Calculated properties

## tetragonal KAgReCl6 (P4_2/mmc)
r2SCAN results
largest atomic moment: 1.81 μB
magnetisation: 0.00 T
lead of parallel spins over the best other order: -10 meV per magnetic atom

## tetragonal ZnCrSe2 (I-42d)
r2SCAN results
largest atomic moment: 3.51 μB
magnetisation: 0.50 T
size of the spin polarisation at Fermi level: 100 %
lead of parallel spins over the best other order: 25 meV per magnetic atom

## BeTi2O3 (P-62m)
r²SCAN+U results
largest atomic moment: 1.13 μB
magnetisation: 0.00 T

## cubic GdRu4Sn3 (Im-3m)
r2SCAN results
remark: the magnetic order is undecided
largest atomic moment: 6.98 μB
magnetisation: 0.60 T
size of the spin polarisation at Fermi level: 0.0 %
lead of parallel spins over the best other order: 2 meV per magnetic atom

## orthorhombic NaYTc2O6 (Pmc2_1)
r2SCAN results
largest atomic moment: 1.42 μB
magnetisation: 0.00 T
lead of parallel spins over the best other order: -236 meV per magnetic atom

## Co2I3Cl (C2)
HSE06 results
largest atomic moment: 2.56 μB
magnetisation: 0.00 T
lead of parallel spins over the best other order: -27 meV per magnetic atom

## tetragonal La326 (I4/mmm)
r2SCAN results
remark: the magnetic order is undecided
largest atomic moment: 0.58 μB
magnetisation: 0.08 T
size of the spin polarisation at Fermi level: 25 %
lead of parallel spins over the best other order: 0.0 meV per magnetic atom

## NiWO4 (P21/c)
r²SCAN+U results
largest atomic moment: 1.69 μB
magnetisation: 0.00 T
lead of parallel spins over the best other order: -4.3 meV per magnetic atom
experiment: NiWO4 (P2/c): ordered moment 2.25 μB (for Ni, by neutron diffraction, on a single crystal)

## orthorhombic CrMn2GaB4 (Pmmm)
PBEsol results
largest atomic moment: 1.10 μB
magnetisation: 0.00 T
size of the spin polarisation at Fermi level: 0.0 %
lead of parallel spins over the best other order: -35 meV per magnetic atom

## orthorhombic LaCrN2 (Fdd2)
r2SCAN results
largest atomic moment: 2.19 μB
magnetisation: 0.61 T
size of the spin polarisation at Fermi level: 51 %
lead of parallel spins over the best other order: 22 meV per magnetic atom

## monoclinic V2O2N (C2/c)
r2SCAN results
largest atomic moment: 1.19 μB
magnetisation: 0.71 T
size of the spin polarisation at Fermi level: 100 %
lead of parallel spins over the best other order: 24 meV per magnetic atom

## orthorhombic W2CoB (Cmcm)
r2SCAN results
largest atomic moment: 1.08 μB
magnetisation: 0.00 T
size of the spin polarisation at Fermi level: 0.0 %
lead of parallel spins over the best other order: -21 meV per magnetic atom

## rhombohedral LaEuZr2N4 (R-3m)
r2SCAN results
largest atomic moment: 6.49 μB
magnetisation: 0.00 T
size of the spin polarisation at Fermi level: 0.0 %
lead of parallel spins over the best other order: -5 meV per magnetic atom

## LaMn6GaSn5 (R3m)
r2SCAN results
largest atomic moment: 3.75 μB
magnetisation: 0.00 T
size of the spin polarisation at Fermi level: 0.0 %
lead of parallel spins over the best other order: -18 meV per magnetic atom

## CsLiMoP2 (I-4m2)
r2SCAN results
largest atomic moment: 0.58 μB
magnetisation: 0.00 T
size of the spin polarisation at Fermi level: 0.0 %
lead of parallel spins over the best other order: -9 meV per magnetic atom

## monoclinic KPd3O5 (Cm)
HSE06+D3 results
largest atomic moment: 0.39 μB
magnetisation: 0.00 T